Benchmark for HgC12N6H8Cl2 (P-1)

### Volume
| source | value | notes |
|---|---|---|
| r²SCAN+rVV10 | 11.48 Å³/atom | calculated |
| lab | 12.29 Å³/atom | 298 K, diffraction |